Calculated properties

L12 NiAu3 (space group Pm-3m, #221) by PET-OMat-S (machine-learned potential) => shear modulus (Hill average) 25.17 GPa, Young's modulus (Hill average) 71.43 GPa, elastic constant C11 165.6 GPa, elastic constant C12 138.0 GPa, elastic constant C44 37.59 GPa, Poisson's ratio (Hill average) 0.419
bcc Sn (space group Im-3m) by PBEsol (remark: doubtful) => energy relative to the Pm-3m structure -35.83 meV/atom
trigonal beryllium cadmium oxide (BeCdO2) (space group P3m1, #156) by PBE => volume 11.5 Å³/atom
cubic niobium nickel silicide (NbNiSi) (space group F-43m, #216) by MACE-MPA-0 (machine-learned potential) => longitudinal speed of sound in a polycrystal 6.396 km/s, transverse speed of sound in a polycrystal 3.261 km/s, elastic Debye temperature 440.4 K
hexagonal tantalum titanium nitride (TaTiN2) (space group P-6, #174) by PET-OMat-S (machine-learned potential) => shear modulus (Hill average) 152.3 GPa, Young's modulus (Hill average) 381.5 GPa, elastic constant C11 440.1 GPa, elastic constant C12 178.1 GPa, elastic constant C13 125.9 GPa, elastic constant C33 577.6 GPa
TaWN2 (space group Imm2), +1.5% biaxial strain in the (001) plane by PBE => volume 10.9 Å³/atom
layered perovskite Sr2TiO4 by LDA => volume 13.1 Å³/atom; vs measured: volume = 13.58 Å³/atom (diffraction)
hexagonal sodium scandium fluoride (NaScF4) (space group P-6, #174), (11-20)-plane biaxial strain: +2% by PBEsol (remark: doubtful) => hole mass (harmonic mean over directions) 6.029 m_e
Pb2ZrTiO6 (space group P4mm), at 2.5 GPa by PBE (remark: doubtful: it includes the strain energy of another functional's geometry) => enthalpy relative to the P4/mmm structure -30.48 meV/atom
rhombohedral cadmium nickel oxide (CdNiO2) (space group R-3m, #166) by PBE (remark: doubtful) => density of states within about 0.2 eV of the Fermi level 0.039 states/eV per atom, spin polarisation near the Fermi level 70.78 %
rhombohedral ordered Ge0.5Sn0.5N (space group R-3m, #166) by PBE => formation energy 0.62 eV/atom
ilmenite-type MgSnO3 (space group R-3) by PET-MAD-S 1.6+D3(BJ) (machine-learned potential) => shear modulus (Hill average) 88.92 GPa, Young's modulus (Hill average) 225.7 GPa, elastic constant C11 312.9 GPa, elastic constant C12 131.5 GPa, elastic constant C13 83.53 GPa, elastic constant C33 258.6 GPa
Hf3Zr (space group Pmm2), -2.4% biaxial strain in the (010) plane by PBEsol => longest distance from Hf to its first shell of neighbours 3.127 Å, strain normal to the (010) plane 1.893 %
monoclinic ordered Hf0.5Zr0.5O2 (space group Pc, #7), in the unit cell of HfTiO4 by rSCAN => calculated smallest direct gap 4.528 eV
monoclinic tantalum niobium vanadium oxide (TaNbV2O10) (space group Pm, #6), (100)-plane biaxial strain: -1.2% by r²SCAN => lowest optical phonon at the zone centre (negative if imaginary) 34.54 cm⁻¹, mean electronic relative permittivity 4.951, long-wavelength refractive index (mean over directions) 2.225
hexagonal BeSc2P2Te (space group P-6m2, #187) by PBE => formation energy -0.80 eV/atom
In (space group I4/mmm), at 3 GPa by RPBE => volume 26.2 Å³/atom; vs measured: In (I4/mmm) at ambient pressure: volume = 26.02 Å³/atom (diffraction)
TiTa7Al2C6 (space group P3m1), -1.5% biaxial strain in the (0001) plane by r2SCAN+rVV10 => density of states within about 0.4 eV of the Fermi level 0.244 states/eV per atom
cubic tin lead telluride (SnPb3Te4) (space group Pm-3m, #221) by LDA => calculated band gap 0.00 eV
Si4CGe3 (space group Amm2) by PBE => formation energy 0.27 eV/atom
cubic Mn-Mo compound MnMo (space group Pm-3m, #221) by LDA => density of states within about 0.2 eV of the Fermi level 1.466 states/eV per atom, mean Fermi velocity 3.388 10⁵ m/s, shear modulus (Hill average) 68.69 GPa, Young's modulus (Hill average) 191.6 GPa, elastic constant C11 365.4 GPa, elastic constant C12 272.4 GPa
TiPdSi2 (space group Pmn21), +0.5% uniaxial strain along [001] by PET-MAD-S 1.6 (machine-learned potential) => volume 14.3 Å³/atom
Rb2PdTe2 (space group Immm), +1.5% biaxial strain in the (001) plane by LDA => volume 33.0 Å³/atom
cubic Pt-Cu-Al compound PtCuAl (space group F-43m, #216) by PBEsol => density of states within about 0.2 eV of the Fermi level 0.397 states/eV per atom, mean Fermi velocity 9.186 10⁵ m/s
rhombohedral ordered AlP0.5As0.5 (space group R3m, #160), -3% strain applied along the [0001] axis by PBEsol => energy relative to the unstrained cell 8.371 meV/atom, uniaxial stress, positive in tension -4.052 GPa
cubic VN by PET-OMat-S (machine-learned potential) => volume 8.8 Å³/atom; vs measured: volume = 8.82 Å³/atom (293 K, diffraction)
TaTiIr2 (space group P4/mmm) by PBEsol => density 16.87 g/cm³, mean distance to the nearest neighbour 2.684 Å, lattice constant a 2.892 Å, lattice constant c 7.218 Å, mean distance from the Ti site to its 12 nearest neighbours 2.723 Å
orthorhombic tantalum niobium silicide (Ta2NbSi6) (space group C222, #21) by LDA => density of states within about 0.2 eV of the Fermi level 0.345 states/eV per atom
trigonal tin silicide (SnSi5) (space group P3m1, #156) by GW (G₀W₀@PBE) => calculated band gap 0.51 eV
tetragonal silver lead tin selenide (Ag2PbSnSe4) (space group I-4, #82) by PBE => volume 31.4 Å³/atom
alpha-quartz SiO2, (0001)-plane biaxial strain: -1.5%, cell clamped out of plane by HSE06 => calculated smallest direct gap 7.800 eV; vs measured: unstrained SiO2 (P42/mnm): optical gap = 8.75 eV (single crystal, 290 K, optical absorption threshold)
tetragonal AlBN2 (space group P-4m2, #115), +3.6% [100]/[001] shear strain by PBE => calculated band gap 3.04 eV